First-principles data

CO$_2$-III (uniaxial [100] strain of -2.4%) was studied in PBEsol+D3, where its directional harmonic mean hole mass ⟨1/m$_h$*⟩⁻¹ equals 2.507 m₀.
Within PBEsol, Nb$_2$PdS$_4$ [C2/m, monoclinic] is found to have an elastic Debye temperature θ$_D$ of 358.9 K.
C14H18Br2At2N2 [P-1] was studied in PET-MAD-S 1.6 (machine-learned potential), where its bulk modulus K equals 4 GPa.
Hg$_2$MgPb$_3$Te$_6$ [Cmmm, orthorhombic] (under an applied pressure of 4 GPa) was studied in r²SCAN, where its density of states within about 0.4 eV of the Fermi energy equals 0.249 states/eV per atom.
Within M08-SO, CdHgMg$_2$Te$_4$ [P3m1, trigonal] is found to have an optical absorption threshold at 10 per micron of 3.067 eV, a reflectivity R(λ = 589 nm) of 17.69 %, a refractive index at 589 nm of 2.452, a k (589 nm) of 0.000, a refractive index at 193 nm of 2.637 and a k (193 nm) of 1.258.
AgAlSe$_2$ [P4$_2$/m, tetragonal] was studied in AM05, where its computed band-gap energy equals 2.44 eV. Experiment gives AgAlSe2 (I-42d) a band gap of 2.55 eV.
Within PET-OMat-S (machine-learned potential), Ag$_2$CoLa$_4$ [C2/m, monoclinic] (under an applied pressure of 4 GPa) (remark: doubtful: it relaxed to a cell whose proportions differ from the given one's by over 8%) is found to have a mean atomic volume of 26.1 Å3/atom.
Within MACE-MPA-0 (machine-learned potential), N$_5$NbTi$_4$ [I4/mmm, tetragonal] is found to have an E$_{form}$ of -1.61 eV atom⁻¹.